## LiRuF6 in P312, No. 149, (0001)-plane biaxial strain: +1.2%
DD-RSH-CAM results
maximum spin magnetic moment on a single atom: 2.109 μB

## MnNb2O6 in C2/m
DFT (r2SCAN) results
maximum spin magnetic moment on a single atom: 4.312 μB

## Sr2MnO2Cl2 in I4/mmm, No. 139, uniaxial strain ∥ [001]: +1.6%, transverse dimensions constant
hybrid DFT (HSE06) results
maximum spin magnetic moment on a single atom: 4.298 μB
strain energy E_s: 0.931 meV per atom
uniaxial stress σ (positive in tension): 0.930 GPa

## CoPb2I6 in C2/m, No. 12
PBEsol+SOC results
maximum spin magnetic moment on a single atom: 2.327 μB
maximum absolute local orbital moment: 0.267 μB

## TiAgF6 in P-1, No. 2, under biaxial strain of +1.5% in the (001) plane, other dimensions fixed
DFT (r2SCAN) results
maximum spin magnetic moment on a single atom: 0.649 μB

## MnS in I-4m2, No. 119
DD-r2SCANH results
maximum spin magnetic moment on a single atom: 4.427 μB
experiment: MnS (α, Fm-3m): ordered moment 5 μB (for Mn, 4.2 K)

## GdGa3O6 in R3, +2.4% uniaxial strain along [0001], other dimensions held
PBEsol+SOC results
maximum spin magnetic moment on a single atom: 6.737 μB
maximum absolute local orbital moment: 0.018 μB

## Ba2CaRuSe6 in I4/m
hybrid DFT (HSE06) results
maximum spin magnetic moment on a single atom: 0.000 μB

## SrMn2Sb2 in P-3m1, No. 164, under biaxial strain of +2% in the (0001) plane, other dimensions fixed
HISS results
remark: not the ground state; doubtful: it relaxed to a cell whose proportions differ from the given one's by over 8%
maximum spin magnetic moment on a single atom: 4.772 μB
strain energy E_s: 8.316 meV per atom
mean in-plane stress σ_∥ (positive = tensile): 2.120 GPa

## Na2LiMoF6 in Fm-3m, No. 225
DFT (PBEsol) results
maximum spin magnetic moment on a single atom: 1.857 μB

## MnGa2Se4 in I-42m, No. 121
MGGAC results
maximum spin magnetic moment on a single atom: 4.393 μB
experiment: MnGa2Se4 (I-4): ordered moment 4.8 μB (for Mn, neutron powder diffraction at 4.2 and 3 K)

## GdVO4 in P4/nbm, No. 125, uniaxial strain ε = -2% along [110]
DFT (PBEsol) results
maximum spin magnetic moment on a single atom: 6.880 μB
strain energy E_s: 2.112 meV per atom
uniaxial stress σ (positive in tension): -2.868 GPa

## Ba2CuTeO6 in I4/mmm, No. 139
hybrid DFT (HSE06) results
maximum spin magnetic moment on a single atom: 0.789 μB

## NiGa2S4 in C2/m, No. 12, uniaxial strain ε = -1.5% along [010]
optB88-vdW+U results
maximum spin magnetic moment on a single atom: 1.581 μB

## CuInGa4O8 in F-43m, No. 216
hybrid DFT (HSE06) results
maximum spin magnetic moment on a single atom: 0.000 μB

## NiSnF6 in R-3, No. 148
DFT (r2SCAN) results
maximum spin magnetic moment on a single atom: 1.773 μB

## VInSbF6 in P3, No. 143, (0001)-plane biaxial strain: -1%
rVV10 results
maximum spin magnetic moment on a single atom: 2.280 μB
strain energy E_s: 0.799 meV per atom
mean in-plane stress σ_∥ (positive = tensile): -0.746 GPa

## AcCuF6 in C2/m, No. 12
DFT (r2SCAN) results
maximum spin magnetic moment on a single atom: 1.228 μB

## M'-type GdTaO4, [010]–[100] shear strain: +1.5%
DFT (r2SCAN) results
maximum spin magnetic moment on a single atom: 6.929 μB
strain energy E_s: 0.646 meV per atom
shear component of the stress tensor: 1.092 GPa

## MnZn3Te4 in P-42m, No. 111, (110)-plane biaxial strain: -1.6%
DFT (LDA) results
maximum spin magnetic moment on a single atom: 4.635 μB

## MnS2 in R-3m, +3.6% biaxial strain in the (0001) plane
PBEsol+SOC results
maximum spin magnetic moment on a single atom: 3.019 μB
maximum absolute local orbital moment: 0.002 μB
experiment: unstrained MnS2 (pyrite, Pa-3): ordered moment 5 μB (for Mn)

## Ba3VSe5 in I4/mcm, No. 140
hybrid DFT (HSE06) results
maximum spin magnetic moment on a single atom: 1.105 μB

## NiSnO3 in R-3, No. 148, uniaxial strain ∥ [11-20]: -2.25%, transverse dimensions constant
DFT (PBEsol) results
maximum spin magnetic moment on a single atom: 1.563 μB
strain energy E_s: 5.401 meV per atom
uniaxial stress σ (positive in tension): -7.077 GPa

## RhO2F6 in P-1, No. 2, at 2 GPa
HSE06+D3(BJ) results
remark: doubtful: the cell isn't fully relaxed
maximum spin magnetic moment on a single atom: 1.175 μB